Within r2SCAN meta-GGA, Cs3F2Br in P-3m1, #164 is found to have an atomic volume of 32.9 Å³ per atom.
CoPt2NiAl4 in Cmmm, #65 was studied in PET-OMat-S (machine-learned potential), where its atomic volume equals 13.3 Å³ per atom.
Within PET-OMAD-S (machine-learned potential), BeLi2Br4 in I-42m, #121 is found to have an atomic volume of 25.9 Å³ per atom.
Within r2SCAN meta-GGA, Tl2HgSiSe4 in I-42m, #121 (+1.5% equibiaxial strain in (100)) is found to have an atomic volume of 28.2 Å³ per atom.
Within DFT-LDA, NaTlFe2S4 in Cm, #8 (remark: not the ground state; doubtful) is found to have an atomic volume of 19.0 Å³ per atom.
Within r2SCAN meta-GGA, LaHfAs in P4/nmm, #129 is found to have an atomic volume of 24.5 Å³ per atom.
ZrSn2S5Se in P3m1, #156 was studied in DFT-LDA, where its atomic volume equals 22.1 Å³ per atom.
W2Ni in Cmmm was studied in HSE06 hybrid DFT, where its atomic volume equals 14.0 Å³ per atom.
Y3GaO6 in Cmc21 (at 12 GPa) was studied in CHGNet 0.3.0+D3(BJ) (machine-learned potential), where its atomic volume equals 12.4 Å³ per atom.
Within r2SCAN meta-GGA, GaAl2As2Sb in I-4m2, #119 (uniaxial strain ε = +1.5% along [100]) is found to have an atomic volume of 25.2 Å³ per atom.
TaNb6VSe4 in I4mm, #107 was studied in r2SCAN+D3(BJ), where its atomic volume equals 18.4 Å³ per atom.
Within r2SCAN+D3(BJ)-ATM, CsIrTe2 in R-3m, #166 (uniaxial strain ε = +1.5% along [0001]) is found to have an atomic volume of 30.8 Å³ per atom.
Within BEEF-vdW, MoZnB4 in Immm, #71 is found to have an atomic volume of 9.0 Å³ per atom.
Within HSE06 hybrid DFT, SnGeHfO6 in P312, #149 is found to have an atomic volume of 11.1 Å³ per atom.
Within MACE-MPA-0 (machine-learned potential), InBiO2 in C2/m, #12 is found to have an atomic volume of 17.2 Å³ per atom.
KRbI2BrCl in P1, #1 was studied in r2SCAN meta-GGA, where its atomic volume equals 41.8 Å³ per atom.
Ca2InGaN2 in P4mm, #99 (at p = 3 GPa) was studied in GGA-PBEsol, where its atomic volume equals 16.1 Å³ per atom.
Ga6Se5S in P3m1, #156 (at p = 3 GPa) was studied in DFT-LDA, where its atomic volume equals 21.5 Å³ per atom.
Pt4Zn3Al in I4/mmm, #139 was studied in GGA-PBEsol, where its atomic volume equals 14.0 Å³ per atom.
Within MACE-MPA-0 (machine-learned potential), Zr4CN3 in Pm-3m, #221 is found to have an atomic volume of 12.4 Å³ per atom.
NiAs-type CoS was studied in HSE06 hybrid DFT, where its atomic volume equals 12.2 Å³ per atom. When it is measured, the volume is 12.66 Å³/atom (diffraction).
Within Stillinger-Weber (force field), ordered Hg0.75Zn0.25Te in Amm2, #38 is found to have an atomic volume of 32.3 Å³ per atom.
Within rVV10, Mo2W2Se3S5 in Cm, #8 is found to have an atomic volume of 19.6 Å³ per atom.
Within vdW-DF-cx, MoSi2-type Zr2Pd in I4/mmm is found to have an atomic volume of 19.5 Å³ per atom. Experimentally, it has a volume of 19.87 Å³/atom (diffraction).